Simulation summary

Rb2TlBiCl6 (Fm-3m) / PET-OMat-S (machine-learned potential) / mean atomic volume: 38.3 Å^3/atom
AlCdTi4C2 (P-6m2) / PET-OMAD-S (machine-learned potential) / mean atomic volume: 14.1 Å^3/atom
lead titanium oxide (PbTiO3) (Amm2), +1.5% biaxial strain in the (001) plane / SevenNet-l3i5 (machine-learned potential) / mean atomic volume: 13.4 Å^3/atom; vs experiment: unstrained PbTiO3 (P4mm): volume = 12.63 Å³/atom (diffraction)
SnGeF8 (C2/m), +1% uniaxial strain along [010] / PBE+D3(BJ) / mean atomic volume: 13.4 Å^3/atom
Zn6As3P (R-3m) / DFT-LDA / mean atomic volume: 19.0 Å^3/atom
Ge5Si3 (R3m) / DFT (PBEsol) / mean atomic volume: 21.6 Å^3/atom
permingeatite (Cu3SbSe4), +2% biaxial strain in the (001) plane / DFT (PBEsol) / mean atomic volume: 22.5 Å^3/atom; vs experiment: unstrained Cu3SbSe4 (I-42m): volume = 22.59 Å³/atom (diffraction)
Zn5HgTe6 (Cm) / Stillinger-Weber (force field) / mean atomic volume: 29.2 Å^3/atom